r²SCAN gives substitutional N on the O site in ZrMg2O4 in I-42d, #122 (x_N = 6.25%) a lattice constant a of 7.294 Å, a c-axis length of 7.217 Å, a mean dopant–neighbour distance over the 3 closest atoms of 2.065 Å and a volume change per atom of 1.219 %.
mBJ predicts that substitutional Sb on the Sn site in berndtite (SnS2) in P-3m1, #164 (substituted fraction x = 1/9) has a calculated maximum gap around the Fermi energy of 0.545 eV and a calculated electronic gap between occupied and empty levels of 0.000 eV. In experiments on undoped SnS2 (CdI2 type, P-3m1), the band gap is 2.21 eV (indirect, optical absorption).
vdW-DF-cx predicts that a neutral Li interstitial defect in GaSb (supercell size: 32 atoms) has a calculated electronic gap between occupied and empty levels of 0.000 eV.
HSE gives substitutional P on the O site (site 4 of 4) in W2GaCuO8 in P2, #3 (substituted fraction x = 1/16) a calculated electronic gap between occupied and empty levels of 0.440 eV.
DFT-LDA gives InCu2LaO4 in C2/m, #12 (remark: doubtful: it includes the strain energy of another functional's geometry) an E_form of -1.78 eV/atom.
AM05 gives ordered In0.75Ga0.25Te in I-42m, #121 an E_form of -0.28 eV/atom.
DFT-LDA predicts that TiSTe in P3m1, #156 has a density of electronic states g(E) within roughly 0.2 eV on either side of the Fermi level of 0.441 states/eV per atom and an average electron speed at the Fermi level of 3.278 10⁵ m/s.
PET-OMat-S (machine-learned potential) predicts that NbTaLiNaS6 in R3, #146 has an E_form of -1.00 eV/atom.
rVV10 predicts that the (0 0 1) facet of CuAl in C2/m, #12 (21.6 Å thick) has a calculated band gap E_g of 0.00 eV. Measurements on bulk CuAl (body-centered orthorhombic) find a band gap of 0 eV (metallic, no gap).
GGA-PBE gives neutral Sc on the Nb site in NbScB2 in Pmc2_1, #26 (supercell size: 32 atoms) a mean radial displacement of the defect's first coordination shell (positive outward) of 0.025 Å and a largest host-atom relaxation distance of 0.047 Å.
PW91 gives the (110) surface of VFe2Co in P4/mmm (8.1 Å film) (remark: doubtful: it includes the strain energy of another functional's geometry) a surface energy γ of 2.41 J/m2.
r²SCAN gives the (11-20) facet of TaTiCN in R3m, #160 (7.7 Å thick) a WF of 3.50 eV.
GGA-PBEsol predicts that the (0 0 1) facet of Al3Zn2 in C2/m, #12 (6.0 Å thick) has a density of electronic states g(E) within roughly 0.2 eV on either side of the Fermi level of 0.420 states/eV per atom.
r2SCAN+rVV10 predicts that a neutral Ag self-interstitial in BiAgS2 in R-3m, #166 (28-atom supercell, elemental reference states) (remark: doubtful: it includes the strain energy of another functional's geometry) has an energy of formation of 2.44 eV.
GGA-PBEsol gives TaNbP2 in Imm2 a mean atomic volume of 15.5 A^3/atom.
GGA-PBEsol predicts that hexagonal CdTe has a mean atomic volume of 34.2 A^3/atom. Experimentally, CdTe (F-43m) has a volume of 34.01 Å³/atom (diffraction).